Simulation summary

1. D019 Fe3Ge (P63/mmc): r²SCAN mean atomic volume 12 Å3/atom [experimental value: volume = 12.21 Å³/atom (diffraction)]
2. LiGdCl$_{4}$ (I4$_{1}$/a), (112) slab, terminated by half a plane of Cl, with Cl, half a plane of Cl and Cl beneath, from the bulk band edges: HSE ionization energy 9.1 eV
3. 4H-SiC (P63mc), B on Si's site next to F on C's site: HSE complex binding energy ($\mathrm{B_{Si}}^{1-}$ + $\mathrm{F_{C}}^{3+}$ ⇌ ($\mathrm{B_{Si}}$–$\mathrm{F_{C}}$)$^{2+}$, positive = bound) 3.08 eV, complex binding energy ($\mathrm{B_{Si}}^{1-}$ + $\mathrm{F_{C}}^{1+}$ ⇌ ($\mathrm{B_{Si}}$–$\mathrm{F_{C}}$)$^{0}$, positive = bound) 1.77 eV
4. hexagonal lanthanum oxide, (0001) slab, O-terminated, with La beneath, from the bulk band edges: r²SCAN ionization energy 5.7 eV
5. V$_{2}$O$_{2}$BrCl (Pmm2): r2SCAN+U+rVV10 enthalpy of formation -2.0 eV/atom
6. diamond-cubic germanium (Fd-3m), substitutional Si adjacent to the O interstitial: HSE complex binding energy (Fermi level at the valence band maximum, positive = bound) 0.94 eV, complex binding energy (Fermi level in the middle of the gap, positive = bound) 0.94 eV, complex binding energy (Fermi level at the conduction band minimum, positive = bound) 0.94 eV, complex binding energy (neutral pair from neutral constituents, positive = bound) 0.94 eV
7. Sr$_{3}$CoIrO$_{6}$ (R-3c), (11-20) slab, terminated by 2 Sr, with 2 O beneath: r²SCAN azimuthally averaged tensile surface stress 1.4 N/m
8. NdRu₂P₂ (neodymium ruthenium phosphide) (I4/mmm), (101) surface plane, P-terminated, with Ru beneath: r²SCAN azimuthally averaged tensile surface stress 2.4 N/m
9. monoclinic zirconia, Si-for-Zr substitution adjacent to a Sr-for-Zr substitution: PBE0 complex binding energy ($\mathrm{Si_{Zr}}^{0}$ + $\mathrm{Sr_{Zr}}^{2-}$ ⇌ ($\mathrm{Si_{Zr}}$–$\mathrm{Sr_{Zr}}$)$^{2-}$, positive = bound) 0.88 eV
10. CdInAsS (R3m), vacant Cd site: r2SCAN+rVV10 with HSE06 band edges (remark: further charges may be stable) (1-/2-) CTL above the VBM 0.54 eV, (1-/2-) CTL below the CBM 0.38 eV
11. 1T-hafnium ditelluride, neutral vacant Hf site, μ_Hf at the Hf-rich limit: r2SCAN+rVV10 unrelaxed E$_{form}$ 5.09 eV
12. Al$_{4}$(P$_{2}$S$_{6}$)$_{3}$ (C2), (001) slab, terminated by 9 S, with 3 P beneath: r2SCAN+rVV10 S surface-atom displacement along the outward normal, referenced to the slab center 0.01 Å